{"formula": "trirutile zinc tantalate", "xc": "HSE", "remark": "of the electrons alone, at long wavelengths", "refractive index": 2.16, "double refraction": 0.0763}
{"formula": "LiMnPO4", "sg": "Pnma", "xc": "GGA-PBE", "remark": "of the electrons alone, at long wavelengths", "refractive index": 1.81, "double refraction": 0.0473, "experiment": "refractive index 1.682 (lithiophilite, olivine type, at 589 nm, greatest principal value, natural mineral), size of the birefringence 0.01 (lithiophilite, single crystal, at 589 nm)"}
{"formula": "columbite-type magnesium niobate", "case": "using r2SCAN+D4 cell and atomic positions", "xc": "r²SCAN", "remark": "of the electrons alone, at long wavelengths", "refractive index": 2.14, "double refraction": 0.201}
{"formula": "spinel cadmium chromium selenide", "xc": "PBEsol+U", "remark": "of the electrons alone, at long wavelengths, on the crystal relaxed again in that, with a U of 2.8 eV on Cr", "refractive index": 3.45, "double refraction": 0.000, "experiment": "refractive index 3.02 (spinel, 298 K)"}
{"formula": "CdIn2S4", "sg": "Fd-3m", "xc": "r²SCAN", "remark": "of the electrons alone, at long wavelengths", "refractive index": 2.51, "experiment": "refractive index 2.55"}
{"formula": "spinel sodium molybdate", "xc": "BLYP", "remark": "of the electrons alone, at long wavelengths", "refractive index": 1.68, "double refraction": 0.000, "experiment": "refractive index 1.714"}
{"formula": "KTP-type thallium titanyl phosphate", "xc": "RPBE", "remark": "of the electrons alone, at long wavelengths", "refractive index": 2.06, "double refraction": 0.0512}
{"formula": "zinc blende boron phosphide", "sg": "F4̄3m, cubic", "xc": "PBE0", "remark": "of the electrons alone, at long wavelengths", "refractive index": 2.87, "double refraction": 0.000, "experiment": "refractive index 3.26 (at 514.5 nm, 298 K, Brewster angle)"}